DFT results

Mo2TiNbN4 (space group Pmmm)
functional: AM05
theoretical VBM–CBM gap: 0.00 eV

TmMnAl9 (space group P6_3/mmc)
functional: GGA-PBE
ΔH_f: -0.14 eV atom⁻¹

Al4SbPAs2 (space group Pm), biaxially strained by -3% in the (001) plane, cell otherwise fixed
functional: GGA-PBE
strain energy per atom: 23.59 meV atom⁻¹
average in-plane stress (σ_xx + σ_yy)/2 (tensile > 0): -5.487 GPa

ordered Ta1.5Nb0.5Se5 (space group Pm)
functional: GGA-PBEsol
density ρ: 5.459 g/cc
average distance from each atom to its closest neighbor: 2.379 angstrom
lattice parameter a: 5.992 angstrom
unit-cell parameter b: 4.745 angstrom
c lattice constant: 15.25 angstrom
lattice parameter β (conventional cell): 90.04 °

Sn2Ge2S7Se (space group P3m1)
functional: PET-OMat-S+D3(BJ) (machine-learned potential)
shear modulus (VRH average): 19.44 GPa
polycrystalline Young's modulus (Hill): 50.13 GPa
second-order elastic constant C11: 126.3 GPa
second-order elastic constant C12: 49.11 GPa
second-order elastic constant C13: 16.17 GPa
second-order elastic constant C33: 32.60 GPa

coloradoite (mercury(II) telluride)
functional: LAK
cell volume per atom: 38.0 Å³ per atom
experiment: volume 34.01 Å³/atom (diffraction)

YScIn2N4 (space group R-3m), R-3m ordered phase, 33% dissimilar pairs
functional: r²SCAN
remark: doubtful: it includes the strain energy of another functional's geometry
ΔH_f: -1.01 eV atom⁻¹

Bi2Sb2SeTe5, 2D sheet, +3% uniaxial strain along the shortest lattice vector
functional: GGA-PBEsol
electron affinity (EA): 4.73 eV

WMoS4 (space group Pm), +1% biaxial strain in the (001) plane
functional: PBE+D3(BJ)
cell volume per atom: 17.5 Å³ per atom

copper(II) sulphide (space group P4_2/mmc), -0.5% [110] uniaxial strain
functional: GGA-PBE
mean transverse strain ε_trans: 0.234 %

NbSe2Br2 (space group C2/m), +3.6% biaxial strain in the (001) plane
functional: PBE+D3(BJ)
lattice parameter a: 6.840 angstrom
unit-cell parameter b: 12.10 angstrom
c lattice constant: 6.911 angstrom
density ρ: 5.153 g/cc
average distance from each atom to its closest neighbor: 2.566 angstrom
minimum first-shell coordination distance d_min of Br: 2.791 angstrom
experiment: NbSe2Br2 (C2/m): a = 6.662, b = 11.677, c = 7.083 Å (293 K, X-ray diffraction, on the paper's own axes)

strontium zincate (space group Pnma)
functional: MACE-MPA-0 (machine-learned potential)
cell volume per atom: 14.3 Å³ per atom
experiment: volume 13.90 Å³/atom (diffraction)

NiAl7 (space group I4/mmm), biaxially strained by +3.6% in the (001) plane, cell otherwise fixed
functional: MEAM (force field)
remark: without LO-TO splitting
maximum zone-center phonon frequency (no LO-TO splitting): 350 cm-1

BaPbHf2O6 (space group Pmm2), +2.4% uniaxial strain along [001], other dimensions held
functional: GGA-PBE
electron band mass: 0.98 m_0

ordered Ta0.25Nb0.75O2 (space group C2/m), under 15 GPa
functional: MACE-MPA-0 (machine-learned potential)
cell volume per atom: 11.4 Å³ per atom

CoNi3Sn8 (space group P4/mmm)
functional: r²SCAN
remark: doubtful: it includes the strain energy of another functional's geometry
ΔH_f: -0.10 eV atom⁻¹

perovskite TiFeO3, (100) plane strained biaxially by -1%
functional: GGA-PBEsol
remark: not the ground state
maximum distance from O to its first-shell neighbors: 2.064 angstrom
out-of-plane strain ε_⊥ for the (100) orientation: 0.971 %

orthorhombic thallium monobromide
functional: GLLB-SC
electron band mass: 0.32 m_0
experiment: TlBr (CsCl structure, Pm-3m): electron mass 0.525 m_e (polaron mass, R point)

CSi3 (space group P3m1), -2.4% [0001] uniaxial strain
functional: GGA-PBE
cell volume per atom: 14.9 Å³ per atom

Zr2Mo3C3Sn2 (space group P3m1)
functional: GGA-PBE
electronic density of states near the Fermi level (within about 0.2 eV): 0.682 states/eV per atom

WTeO6 (space group Fm-3m)
functional: GGA-PBEsol
total energy with respect to the P4mm structure: -9.41 meV atom⁻¹

Ag4CuNiSn2 (space group Pm), (100) plane strained biaxially by +1.6%
functional: GGA-PBE
maximum distance from Ni to its first-shell neighbors: 3.224 angstrom
out-of-plane strain ε_⊥ for the (100) orientation: -2.095 %

SbGa2PAs2 (space group Cm)
functional: r²SCAN
average Sb-site bond length (4 nearest neighbors): 2.744 angstrom

Rh2AgCu3 (space group Pm)
functional: GGA-PBEsol
cell volume per atom: 13.1 Å³ per atom

GaAlO3 (space group R-3), +1.2% [0001] uniaxial strain
functional: GGA-PBE
cell volume per atom: 9.5 Å³ per atom

Si3Ge2Sn (space group Imm2), (001) plane strained biaxially by +2.4%
functional: GFN1-xTB (tight binding)
strain energy per atom: 8.403 meV atom⁻¹
average in-plane stress (σ_xx + σ_yy)/2 (tensile > 0): 2.252 GPa

ordered MoS1.75Se0.25 (space group Cm), (100) plane strained biaxially by +0.8%
functional: PBE+D3(BJ)
theoretical VBM–CBM gap: 0.71 eV

Mn2FeMoO6 (space group P1)
functional: PBE+U
total magnetic moment per atom: 0.40 μ_B/atom

NdGa3 (space group Pm-3m), (001) plane strained biaxially by -0.8%
functional: r²SCAN+rVV10
theoretical VBM–CBM gap: 0.00 eV

InPS4 (space group I-4)
functional: r²SCAN
compression modulus: 22 GPa

Nb3W3Al2 (space group R32)
functional: PET-OMAD-S (machine-learned potential)
cell volume per atom: 16.1 Å³ per atom

Mn3O4 (space group Fdd2), -2.4% uniaxial strain along [001]
functional: PBE+U
total magnetic moment per atom: 0.00 μ_B/atom
experiment: unstrained Mn3O4 (body-centred tetragonal, I41/amd): saturation moment per atom 0.264 μB